Simulation summary

- SbFeO2F2 (space group C2/c), at 4 GPa: PET-OMat-S (machine-learned potential) volume 13.0 Å³/atom; vs experiment: SbFeO2F2 (C2/c) at ambient pressure: volume = 13.15 Å³/atom (293 K, diffraction)
- gallium nickel oxide (GaNiO3) (space group R-3, #148): PET-OMat-S (machine-learned potential) (remark: not the ground state) volume 9.9 Å³/atom
- SbB7N8 (space group Amm2): SCAN (remark: doubtful) density of states within about 0.4 eV of the Fermi level 0.163 states/eV per atom
- vanadium aluminum oxide (VAlO3) (space group R3c, #161), no spin: GGA-PBE (remark: doubtful) energy relative to the ferromagnetic start 706.8 meV per V atom